r2SCAN, harmonic predicts that tetragonal Pt₂CuAl (I4/mmm) has a lowest zone-centre optical mode frequency calculated with r2SCAN (negative if imaginary) of 97 1/cm, a r2SCAN wavenumber of the highest optical mode at Γ excluding the non-analytical term of 281 1/cm, an ω_min at cell-doubling q-points (r2SCAN, negative if imaginary) of 18 1/cm, a frequency of the most unstable phonon mode from r2SCAN (negative, or 0 if all modes are stable) of 0 1/cm, a phonon cutoff frequency from r2SCAN of 319 1/cm and a mean vibrational frequency from the r²SCAN functional of 167 1/cm.
r2SCAN, harmonic predicts that BeCO3 (Ama2) has a lowest zone-centre optical mode frequency calculated with r2SCAN (negative if imaginary) of 133 1/cm, a r2SCAN wavenumber of the highest optical mode at Γ excluding the non-analytical term of 1690 1/cm, an ω_min at cell-doubling q-points (r2SCAN, negative if imaginary) of 49 1/cm, a frequency of the most unstable phonon mode from r2SCAN (negative, or 0 if all modes are stable) of 0 1/cm, a phonon cutoff frequency from r2SCAN of 1731 1/cm and a mean vibrational frequency from the r²SCAN functional of 690 1/cm.
r2SCAN, harmonic gives SrSb (P-6m2) a lowest zone-centre optical mode frequency calculated with r2SCAN (negative if imaginary) of 81 1/cm, a r2SCAN wavenumber of the highest optical mode at Γ excluding the non-analytical term of 140 1/cm, an ω_min at cell-doubling q-points (r2SCAN, negative if imaginary) of 44 1/cm, a frequency of the most unstable phonon mode from r2SCAN (negative, or 0 if all modes are stable) of 0 1/cm, a phonon cutoff frequency from r2SCAN of 148 1/cm and a mean vibrational frequency from the r²SCAN functional of 97 1/cm.
r2SCAN, harmonic predicts that orthorhombic LiNbN₂ (Pmma) has a lowest zone-centre optical mode frequency calculated with r2SCAN (negative if imaginary) of -99 1/cm, a r2SCAN wavenumber of the highest optical mode at Γ excluding the non-analytical term of 693 1/cm, an ω_min at cell-doubling q-points (r2SCAN, negative if imaginary) of -53 1/cm, a frequency of the most unstable phonon mode from r2SCAN (negative, or 0 if all modes are stable) of -99 1/cm and a phonon cutoff frequency from r2SCAN of 867 1/cm.
r2SCAN, harmonic gives UPS (P4/nmm) a lowest zone-centre optical mode frequency calculated with r2SCAN (negative if imaginary) of 50 1/cm, a r2SCAN wavenumber of the highest optical mode at Γ excluding the non-analytical term of 331 1/cm, an ω_min at cell-doubling q-points (r2SCAN, negative if imaginary) of -139 1/cm, a frequency of the most unstable phonon mode from r2SCAN (negative, or 0 if all modes are stable) of -139 1/cm and a phonon cutoff frequency from r2SCAN of 331 1/cm.
r2SCAN+rVV10, harmonic predicts that wurtzite MgS (P63mc) has a lowest zone-centre optical mode frequency calculated with r2SCAN (negative if imaginary) of 91 1/cm, a r2SCAN wavenumber of the highest optical mode at Γ excluding the non-analytical term of 344 1/cm, an ω_min at cell-doubling q-points (r2SCAN, negative if imaginary) of 68 1/cm, a frequency of the most unstable phonon mode from r2SCAN (negative, or 0 if all modes are stable) of 0 1/cm, a phonon cutoff frequency from r2SCAN of 440 1/cm and a mean vibrational frequency from the r²SCAN functional of 250 1/cm. As measured, MgS (Fm-3m) has a highest zone-centre phonon of 240 cm⁻¹ (infrared spectroscopy).
r2SCAN, harmonic predicts that tetragonal KRh₂P₂ (I4/mmm) has a lowest zone-centre optical mode frequency calculated with r2SCAN (negative if imaginary) of 97 1/cm, a r2SCAN wavenumber of the highest optical mode at Γ excluding the non-analytical term of 392 1/cm, an ω_min at cell-doubling q-points (r2SCAN, negative if imaginary) of 33 1/cm, a frequency of the most unstable phonon mode from r2SCAN (negative, or 0 if all modes are stable) of 0 1/cm, a phonon cutoff frequency from r2SCAN of 392 1/cm and a mean vibrational frequency from the r²SCAN functional of 214 1/cm.
r2SCAN+rVV10, harmonic gives Al(OH)3 (R3c) a lowest zone-centre optical mode frequency calculated with r2SCAN (negative if imaginary) of 115 1/cm, a r2SCAN wavenumber of the highest optical mode at Γ excluding the non-analytical term of 3595 1/cm, an ω_min at cell-doubling q-points (r2SCAN, negative if imaginary) of 140 1/cm, a frequency of the most unstable phonon mode from r2SCAN (negative, or 0 if all modes are stable) of 0 1/cm, a phonon cutoff frequency from r2SCAN of 3613 1/cm and an upper bound over lower bound of the lowest forbidden phonon frequency range (DFT-r2SCAN, 1 if there is none) of 1.16. In the lab, Al(OH)3 (gibbsite, P21/c) shows a highest zone-centre phonon of 3620 cm⁻¹ (powder, infrared spectroscopy).
r2SCAN+D4, harmonic predicts that WMo2Se6 (P-62m) has a lowest zone-centre optical mode frequency calculated with r2SCAN (negative if imaginary) of 117 1/cm, a r2SCAN wavenumber of the highest optical mode at Γ excluding the non-analytical term of 347 1/cm, an ω_min at cell-doubling q-points (r2SCAN, negative if imaginary) of -14 1/cm, a frequency of the most unstable phonon mode from r2SCAN (negative, or 0 if all modes are stable) of -14 1/cm and a phonon cutoff frequency from r2SCAN of 348 1/cm.
r2SCAN+rVV10, harmonic gives tetragonal Bi₃O₄Br (P4/mmm) a lowest zone-centre optical mode frequency calculated with r2SCAN (negative if imaginary) of 57 1/cm, a r2SCAN wavenumber of the highest optical mode at Γ excluding the non-analytical term of 509 1/cm, an ω_min at cell-doubling q-points (r2SCAN, negative if imaginary) of 23 1/cm, a frequency of the most unstable phonon mode from r2SCAN (negative, or 0 if all modes are stable) of 0 1/cm, a phonon cutoff frequency from r2SCAN of 552 1/cm and a mean vibrational frequency from the r²SCAN functional of 223 1/cm.
r2SCAN, harmonic gives fluorite-type magnesium dihydride a lowest zone-centre optical mode frequency calculated with r2SCAN (negative if imaginary) of 696 1/cm, a r2SCAN wavenumber of the highest optical mode at Γ excluding the non-analytical term of 1178 1/cm, an ω_min at cell-doubling q-points (r2SCAN, negative if imaginary) of -1410 1/cm, a frequency of the most unstable phonon mode from r2SCAN (negative, or 0 if all modes are stable) of -1410 1/cm and a phonon cutoff frequency from r2SCAN of 1361 1/cm.
r2SCAN, harmonic predicts that tetragonal Pd₃Ge (I4/mcm) has a lowest zone-centre optical mode frequency calculated with r2SCAN (negative if imaginary) of 22 1/cm, a r2SCAN wavenumber of the highest optical mode at Γ excluding the non-analytical term of 253 1/cm, an ω_min at cell-doubling q-points (r2SCAN, negative if imaginary) of 29 1/cm, a frequency of the most unstable phonon mode from r2SCAN (negative, or 0 if all modes are stable) of 0 1/cm, a phonon cutoff frequency from r2SCAN of 253 1/cm and a mean vibrational frequency from the r²SCAN functional of 137 1/cm.
r2SCAN+D4, harmonic predicts that orthorhombic Cd(OH)₂ (cadmium dihydroxide) (Pmn2₁) has a lowest zone-centre optical mode frequency calculated with r2SCAN (negative if imaginary) of 48 1/cm, a r2SCAN wavenumber of the highest optical mode at Γ excluding the non-analytical term of 3711 1/cm, an ω_min at cell-doubling q-points (r2SCAN, negative if imaginary) of 31 1/cm, a frequency of the most unstable phonon mode from r2SCAN (negative, or 0 if all modes are stable) of 0 1/cm, a phonon cutoff frequency from r2SCAN of 3711 1/cm and a mean vibrational frequency from the r²SCAN functional of 834 1/cm. In the lab, Cd(OH)2 (P-3m1) shows a highest zone-centre phonon of 3607 cm⁻¹ (powder, infrared absorption).
r2SCAN, harmonic gives NaLi3Cl4 (I-42m) a lowest zone-centre optical mode frequency calculated with r2SCAN (negative if imaginary) of 90 1/cm, a r2SCAN wavenumber of the highest optical mode at Γ excluding the non-analytical term of 375 1/cm, an ω_min at cell-doubling q-points (r2SCAN, negative if imaginary) of 48 1/cm, a frequency of the most unstable phonon mode from r2SCAN (negative, or 0 if all modes are stable) of 0 1/cm, a phonon cutoff frequency from r2SCAN of 415 1/cm and a mean vibrational frequency from the r²SCAN functional of 208 1/cm.
r2SCAN+rVV10, harmonic predicts that monoclinic PdCl₂ (palladous chloride) (C2/m) has a lowest zone-centre optical mode frequency calculated with r2SCAN (negative if imaginary) of 50 1/cm, a r2SCAN wavenumber of the highest optical mode at Γ excluding the non-analytical term of 323 1/cm, an ω_min at cell-doubling q-points (r2SCAN, negative if imaginary) of 22 1/cm, a frequency of the most unstable phonon mode from r2SCAN (negative, or 0 if all modes are stable) of 0 1/cm, a phonon cutoff frequency from r2SCAN of 354 1/cm and a mean vibrational frequency from the r²SCAN functional of 189 1/cm.
r2SCAN+rVV10, harmonic gives orthorhombic Sc₂SnF₈ (Cmc2₁) a lowest zone-centre optical mode frequency calculated with r2SCAN (negative if imaginary) of 30 1/cm, a r2SCAN wavenumber of the highest optical mode at Γ excluding the non-analytical term of 647 1/cm, an ω_min at cell-doubling q-points (r2SCAN, negative if imaginary) of -39 1/cm, a frequency of the most unstable phonon mode from r2SCAN (negative, or 0 if all modes are stable) of -39 1/cm and a phonon cutoff frequency from r2SCAN of 661 1/cm.
r2SCAN+rVV10, harmonic predicts that InAlTe2 (I4/mcm) (element: In) has a lowest zone-centre optical mode frequency calculated with r2SCAN (negative if imaginary) of -33 1/cm, a r2SCAN wavenumber of the highest optical mode at Γ excluding the non-analytical term of 343 1/cm, an ω_min at cell-doubling q-points (r2SCAN, negative if imaginary) of -27 1/cm, a frequency of the most unstable phonon mode from r2SCAN (negative, or 0 if all modes are stable) of -33 1/cm and a phonon cutoff frequency from r2SCAN of 347 1/cm.
r2SCAN, harmonic gives trigonal KAsF₆ (potassium hexafluoroarsenate(V)) (P3̄1c) a lowest zone-centre optical mode frequency calculated with r2SCAN (negative if imaginary) of -26 1/cm, a r2SCAN wavenumber of the highest optical mode at Γ excluding the non-analytical term of 734 1/cm, an ω_min at cell-doubling q-points (r2SCAN, negative if imaginary) of -31 1/cm, a frequency of the most unstable phonon mode from r2SCAN (negative, or 0 if all modes are stable) of -31 1/cm and a phonon cutoff frequency from r2SCAN of 735 1/cm. In experiments on KAsF6 (R-3), the highest zone-centre phonon is 703 cm⁻¹ (powder, infrared absorption).
r2SCAN+rVV10, harmonic gives monoclinic NaTiF₅ (P2₁/m) a lowest zone-centre optical mode frequency calculated with r2SCAN (negative if imaginary) of 20 1/cm, a r2SCAN wavenumber of the highest optical mode at Γ excluding the non-analytical term of 790 1/cm, an ω_min at cell-doubling q-points (r2SCAN, negative if imaginary) of -40 1/cm, a frequency of the most unstable phonon mode from r2SCAN (negative, or 0 if all modes are stable) of -40 1/cm and a phonon cutoff frequency from r2SCAN of 818 1/cm.
r2SCAN+D3, harmonic gives orthorhombic LiCl·6H₂O (Fmm2) a lowest zone-centre optical mode frequency calculated with r2SCAN (negative if imaginary) of 56 1/cm, a r2SCAN wavenumber of the highest optical mode at Γ excluding the non-analytical term of 3581 1/cm, an ω_min at cell-doubling q-points (r2SCAN, negative if imaginary) of 30 1/cm, a frequency of the most unstable phonon mode from r2SCAN (negative, or 0 if all modes are stable) of 0 1/cm, a phonon cutoff frequency from r2SCAN of 3636 1/cm and a mean vibrational frequency from the r²SCAN functional of 1159 1/cm.
r2SCAN, harmonic predicts that cubic perovskite CsCdF3 (Pm-3m) has a lowest zone-centre optical mode frequency calculated with r2SCAN (negative if imaginary) of 84 1/cm, a r2SCAN wavenumber of the highest optical mode at Γ excluding the non-analytical term of 374 1/cm, an ω_min at cell-doubling q-points (r2SCAN, negative if imaginary) of 61 1/cm, a frequency of the most unstable phonon mode from r2SCAN (negative, or 0 if all modes are stable) of 0 1/cm, a phonon cutoff frequency from r2SCAN of 469 1/cm and a mean vibrational frequency from the r²SCAN functional of 173 1/cm.
r2SCAN, harmonic predicts that tetragonal Ra₄BiAsO (I4mm) has a lowest zone-centre optical mode frequency calculated with r2SCAN (negative if imaginary) of 30 1/cm, a r2SCAN wavenumber of the highest optical mode at Γ excluding the non-analytical term of 258 1/cm, an ω_min at cell-doubling q-points (r2SCAN, negative if imaginary) of 11 1/cm, a frequency of the most unstable phonon mode from r2SCAN (negative, or 0 if all modes are stable) of 0 1/cm, a phonon cutoff frequency from r2SCAN of 332 1/cm and a mean vibrational frequency from the r²SCAN functional of 92 1/cm.
r2SCAN, harmonic gives cubic LiCa₂In (Fm3̄m) a lowest zone-centre optical mode frequency calculated with r2SCAN (negative if imaginary) of 102 1/cm, a r2SCAN wavenumber of the highest optical mode at Γ excluding the non-analytical term of 238 1/cm, an ω_min at cell-doubling q-points (r2SCAN, negative if imaginary) of 49 1/cm, a frequency of the most unstable phonon mode from r2SCAN (negative, or 0 if all modes are stable) of 0 1/cm, a phonon cutoff frequency from r2SCAN of 266 1/cm and a mean vibrational frequency from the r²SCAN functional of 144 1/cm.
r2SCAN, harmonic predicts that Ag3F2 (I4/mmm) has a lowest zone-centre optical mode frequency calculated with r2SCAN (negative if imaginary) of -37 1/cm, a r2SCAN wavenumber of the highest optical mode at Γ excluding the non-analytical term of 328 1/cm, an ω_min at cell-doubling q-points (r2SCAN, negative if imaginary) of -36 1/cm, a frequency of the most unstable phonon mode from r2SCAN (negative, or 0 if all modes are stable) of -37 1/cm and a phonon cutoff frequency from r2SCAN of 369 1/cm.
r2SCAN, harmonic gives tetragonal Li₃PS₄ (lithium tetrathiophosphate) (I4̄2m) a lowest zone-centre optical mode frequency calculated with r2SCAN (negative if imaginary) of 104 1/cm, a r2SCAN wavenumber of the highest optical mode at Γ excluding the non-analytical term of 535 1/cm, an ω_min at cell-doubling q-points (r2SCAN, negative if imaginary) of 63 1/cm, a frequency of the most unstable phonon mode from r2SCAN (negative, or 0 if all modes are stable) of 0 1/cm, a phonon cutoff frequency from r2SCAN of 575 1/cm and a mean vibrational frequency from the r²SCAN functional of 291 1/cm.
r2SCAN+rVV10, harmonic predicts that monoclinic Nb₂O₅ (diniobium pentoxide) (C2/m) has a lowest zone-centre optical mode frequency calculated with r2SCAN (negative if imaginary) of 123 1/cm, a r2SCAN wavenumber of the highest optical mode at Γ excluding the non-analytical term of 866 1/cm, an ω_min at cell-doubling q-points (r2SCAN, negative if imaginary) of 44 1/cm, a frequency of the most unstable phonon mode from r2SCAN (negative, or 0 if all modes are stable) of 0 1/cm, a phonon cutoff frequency from r2SCAN of 984 1/cm and a mean vibrational frequency from the r²SCAN functional of 386 1/cm. In experiments on it, the highest zone-centre phonon is 995 cm⁻¹ (N, 298 K).
r2SCAN, harmonic gives orthorhombic NaGaH₂ (Pnma) a lowest zone-centre optical mode frequency calculated with r2SCAN (negative if imaginary) of -23 1/cm, a r2SCAN wavenumber of the highest optical mode at Γ excluding the non-analytical term of 1707 1/cm, an ω_min at cell-doubling q-points (r2SCAN, negative if imaginary) of 8 1/cm and a phonon cutoff frequency from r2SCAN of 1708 1/cm.
r2SCAN+rVV10, harmonic gives Fr2CdSnPo4 (C2) a lowest zone-centre optical mode frequency calculated with r2SCAN (negative if imaginary) of 17 1/cm, a r2SCAN wavenumber of the highest optical mode at Γ excluding the non-analytical term of 167 1/cm, an ω_min at cell-doubling q-points (r2SCAN, negative if imaginary) of 7 1/cm, a frequency of the most unstable phonon mode from r2SCAN (negative, or 0 if all modes are stable) of 0 1/cm, a phonon cutoff frequency from r2SCAN of 170 1/cm and a mean vibrational frequency from the r²SCAN functional of 67 1/cm.
r2SCAN, harmonic gives orthorhombic LiAlF₄ (lithium aluminum tetrafluoride) (Cccm) a lowest zone-centre optical mode frequency calculated with r2SCAN (negative if imaginary) of -40 1/cm, a r2SCAN wavenumber of the highest optical mode at Γ excluding the non-analytical term of 692 1/cm, an ω_min at cell-doubling q-points (r2SCAN, negative if imaginary) of -39 1/cm, a frequency of the most unstable phonon mode from r2SCAN (negative, or 0 if all modes are stable) of -40 1/cm and a phonon cutoff frequency from r2SCAN of 776 1/cm.
r2SCAN, harmonic gives cubic Ba₂HfZrO₆ (Fm3̄m) a lowest zone-centre optical mode frequency calculated with r2SCAN (negative if imaginary) of 43 1/cm, a r2SCAN wavenumber of the highest optical mode at Γ excluding the non-analytical term of 808 1/cm, an ω_min at cell-doubling q-points (r2SCAN, negative if imaginary) of 82 1/cm, a frequency of the most unstable phonon mode from r2SCAN (negative, or 0 if all modes are stable) of 0 1/cm, a phonon cutoff frequency from r2SCAN of 808 1/cm and a mean vibrational frequency from the r²SCAN functional of 280 1/cm.
r2SCAN+rVV10, harmonic gives trigonal LiTlO (P3m1) a lowest zone-centre optical mode frequency calculated with r2SCAN (negative if imaginary) of 141 1/cm, a r2SCAN wavenumber of the highest optical mode at Γ excluding the non-analytical term of 381 1/cm, an ω_min at cell-doubling q-points (r2SCAN, negative if imaginary) of 17 1/cm, a frequency of the most unstable phonon mode from r2SCAN (negative, or 0 if all modes are stable) of 0 1/cm, a phonon cutoff frequency from r2SCAN of 517 1/cm and a mean vibrational frequency from the r²SCAN functional of 240 1/cm.
harmonic phonons (r2SCAN+rVV10, with PBE+U's Born charges) predicts that trigonal KNiAlF₆ (P312) (element: F) has a lowest zone-centre optical mode frequency calculated with r2SCAN (negative if imaginary) of 124 1/cm, a r2SCAN wavenumber of the highest optical mode at Γ excluding the non-analytical term of 588 1/cm, an ω_min at cell-doubling q-points (r2SCAN, negative if imaginary) of 49 1/cm, a frequency of the most unstable phonon mode from r2SCAN (negative, or 0 if all modes are stable) of 0 1/cm, a phonon cutoff frequency from r2SCAN of 665 1/cm and a mean vibrational frequency from the r²SCAN functional of 312 1/cm.